Simulation summary

rhombohedral AuAs2Te2 (space group R-3m) / r2SCAN+rVV10 / mean atomic volume: 23.5 Å3/atom
tetragonal Y2Au6Cd (space group I4/mmm) / GGA-PBEsol / mean atomic volume: 19.5 Å3/atom
tetragonal Mg2SeS (space group P-4m2) / r2SCAN+rVV10 / mean atomic volume: 24.2 Å3/atom
NbO2 (space group I41/amd) / r2SCAN+rVV10 / mean atomic volume: 11.7 Å3/atom; vs experiment: NbO2 (I41/a): volume 11.71 Å³/atom (diffraction)
IrTaO4 (space group P21212) / r2SCANh / mean atomic volume: 11.0 Å3/atom
Dy4VMn3B16 (space group Pm) / r²SCAN / mean atomic volume: 9.7 Å3/atom
BaBe8As2P4 (space group Immm) / r2SCAN+rVV10 / mean atomic volume: 15.2 Å3/atom
Be2Si4C5 (space group R3m) / r²SCAN / mean atomic volume: 9.6 Å3/atom